DFT results

| compound | space group | case | functional | remark | result | experiment |
|---|---|---|---|---|---|---|
| Ge<sub>3</sub>C | R3m | Ge<sub>C</sub><sup>×</sup>, 28-atom cell | PBE | - | mean density of states in a window of roughly ±0.4 eV centred on E<sub>F</sub> 0.147 states/eV per atom | - |
| MgLaGa | P31m | Mg<sub>La</sub><sup>×</sup>, 27-atom cell | vdW-DF2 | - | mean density of states in a window of roughly ±0.4 eV centred on E<sub>F</sub> 0.508 states/eV per atom | - |
| Pt<sub>3</sub>Ni<sub>5</sub>Si<sub>8</sub> | Pm | - | r2SCAN | - | mean density of states in a window of roughly ±0.4 eV centred on E<sub>F</sub> 0.288 states/eV per atom | - |
| FeNiN | P4/mmm | neutral Ni vacancy, 24-atom cell | PBE | - | mean density of states in a window of roughly ±0.4 eV centred on E<sub>F</sub> 0.919 states/eV per atom; spin polarization near the Fermi level -31.63 %; total spin moment m<sub>s</sub> of the cell 19.73 Bohr magnetons; maximum local spin moment 2.293 Bohr magnetons | - |
| Ag<sub>2</sub>CuAl<sub>3</sub> | P3m1 | H<sub>i</sub><sup>×</sup>, 24-atom cell | PBEsol | - | mean density of states in a window of roughly ±0.4 eV centred on E<sub>F</sub> 0.292 states/eV per atom | - |
| WVS4 | P-6m2 | I substituting for S (next to 3 W), 1 in 16 | PBE+D3(BJ) | - | mean density of states in a window of roughly ±0.4 eV centred on E<sub>F</sub> 0.329 states/eV per atom; spin polarization near the Fermi level -13.09 %; total spin moment m<sub>s</sub> of the cell 1.161 Bohr magnetons; maximum local spin moment 0.305 Bohr magnetons | - |
| Fe<sub>3</sub>PdPt<sub>3</sub>Ni<sub>5</sub> | Pmmm | - | PBEsol | - | mean density of states in a window of roughly ±0.4 eV centred on E<sub>F</sub> 0.950 states/eV per atom; spin polarization near the Fermi level -50.11 %; maximum local spin moment 3.064 Bohr magnetons | - |
| ZrNbN2 | P-6m2 | - | PBEsol | - | mean density of states in a window of roughly ±0.4 eV centred on E<sub>F</sub> 0.376 states/eV per atom | - |
| Si<sub>4</sub>GeC<sub>3</sub> | Cm | - | PBEsol | - | mean density of states in a window of roughly ±0.4 eV centred on E<sub>F</sub> 0.138 states/eV per atom; alloy formation enthalpy from the P63mc parent compounds SiGe and SiC 374.7 meV atom⁻¹ | - |
| Sn<sub>6</sub>C<sub>5</sub>Ge | P3m1 | As<sub>C</sub> (site 5 of 5), 1 in 15 | rVV10 | - | mean density of states in a window of roughly ±0.4 eV centred on E<sub>F</sub> 0.254 states/eV per atom | - |
| infinite-layer CaCuO<sub>2</sub> | - | Sr<sub>Ca</sub>, 1 in 8 | SCAN | - | mean density of states in a window of roughly ±0.4 eV centred on E<sub>F</sub> 0.176 states/eV per atom | - |
| Ti<sub>2</sub>PBr | P-6m2 | S<sub>Br</sub>, 25% S | PW91+SOC | doubtful: the average over energy may be far from the value at the Fermi level itself, and can even change the other way | mean density of states in a window of roughly ±0.4 eV centred on E<sub>F</sub> 0.478 states/eV per atom | - |
| TiCoGa<sub>5</sub> | P4/mmm | - | PBEsol | - | mean density of states in a window of roughly ±0.4 eV centred on E<sub>F</sub> 0.451 states/eV per atom | - |
| ScHf<sub>3</sub>Al<sub>12</sub> | P4mm | - | r2SCAN | - | mean density of states in a window of roughly ±0.4 eV centred on E<sub>F</sub> 0.264 states/eV per atom | - |
| Ga<sub>2</sub>PSb | P3m1 | S<sub>Sb</sub>, 1 in 9 | LDA | doubtful | mean density of states in a window of roughly ±0.4 eV centred on E<sub>F</sub> 0.126 states/eV per atom | - |
| In<sub>4</sub>Te<sub>3</sub> | R-3m | Cl<sub>Te</sub> (site 2 of 2), 8.33% Cl | r2SCAN | - | mean density of states in a window of roughly ±0.4 eV centred on E<sub>F</sub> 0.392 states/eV per atom | - |
| La3YAs4 | I4/mmm | Sc substituting for Y, 1 in 4 | PBE | - | mean density of states in a window of roughly ±0.4 eV centred on E<sub>F</sub> 0.143 states/eV per atom | - |
| L11 NiCu | - | Au<sub>Cu</sub>, 6.25% Au | PBEsol | - | mean density of states in a window of roughly ±0.4 eV centred on E<sub>F</sub> 1.186 states/eV per atom | - |
| In2AsSb | R-3m | neutral In vacancy, 28-atom cell | PBE | - | mean density of states in a window of roughly ±0.4 eV centred on E<sub>F</sub> 0.457 states/eV per atom | - |
| Li2MnCoP2 | P-4m2 | - | PBEsol | - | mean density of states in a window of roughly ±0.4 eV centred on E<sub>F</sub> 0.524 states/eV per atom | - |
| Sr<sub>2</sub>Ni<sub>2</sub>SiGe | Pmm2 | Vac<sub>Si</sub><sup>×</sup>, 24-atom cell | PBEsol | - | mean density of states in a window of roughly ±0.4 eV centred on E<sub>F</sub> 0.752 states/eV per atom | - |
| Zn<sub>2</sub>Al<sub>5</sub> | C2/m | - | PBEsol | - | mean density of states in a window of roughly ±0.4 eV centred on E<sub>F</sub> 0.386 states/eV per atom | - |
| L10 NiPt | P4/mmm | - | r2SCAN | - | mean density of states in a window of roughly ±0.4 eV centred on E<sub>F</sub> 1.018 states/eV per atom; spin polarization near the Fermi level -57.29 %; maximum local spin moment 0.874 Bohr magnetons | Ni0.5Pt0.5 (alloy, Fm-3m): ordered moment 0.28 μB (for Ni, magnetic diffuse neutron scattering) |
| Ta<sub>3</sub>CN<sub>2</sub> | Imm2 | - | r2SCAN | - | mean density of states in a window of roughly ±0.4 eV centred on E<sub>F</sub> 0.387 states/eV per atom | - |
| Ba<sub>3</sub>Al<sub>3</sub>SiGe<sub>2</sub> | R32 | - | revPBE+D3(BJ) | - | mean density of states in a window of roughly ±0.4 eV centred on E<sub>F</sub> 0.522 states/eV per atom | - |
| In<sub>4</sub>PAsSb<sub>2</sub> | R3m | - | LDA | doubtful | mean density of states in a window of roughly ±0.4 eV centred on E<sub>F</sub> 0.068 states/eV per atom | - |
| Ta2W3C2N3 | P3m1 | - | PBE | - | mean density of states in a window of roughly ±0.4 eV centred on E<sub>F</sub> 0.176 states/eV per atom | - |
| MoNbS<sub>2</sub>Se<sub>2</sub> | P-6m2 | Cl<sub>Se</sub>, 12.5% Cl | GFN1-xTB (tight binding) | - | mean density of states in a window of roughly ±0.4 eV centred on E<sub>F</sub> 0.455 states/eV per atom | - |
| monoclinic Mo₂ReS₄TaTe₄ | Pm | - | PBE+D3(BJ) | - | mean density of states in a window of roughly ±0.4 eV centred on E<sub>F</sub> 0.321 states/eV per atom; alloy formation enthalpy from the Pm parent compounds Mo<sub>3</sub>ReS<sub>4</sub>Te<sub>4</sub> and Ta<sub>3</sub>ReS<sub>4</sub>Te<sub>4</sub> -19.96 meV atom⁻¹ | - |
| Ti<sub>2</sub>HfCN<sub>2</sub> | Imm2 | Pb<sub>Ti</sub> (site 2 of 2), 1 in 10 | r2SCAN | - | mean density of states in a window of roughly ±0.4 eV centred on E<sub>F</sub> 0.338 states/eV per atom | - |
| SrHfZn<sub>4</sub>Sb<sub>4</sub> | P2/m | In<sub>Zn</sub> (7-fold site), 25% In | r²SCAN+rVV10 | - | mean density of states in a window of roughly ±0.4 eV centred on E<sub>F</sub> 0.342 states/eV per atom | - |
| CaSb<sub>2</sub> | Cmcm | Vac<sub>Ca</sub><sup>×</sup>, 30-atom cell | PBEsol | - | mean density of states in a window of roughly ±0.4 eV centred on E<sub>F</sub> 0.370 states/eV per atom | - |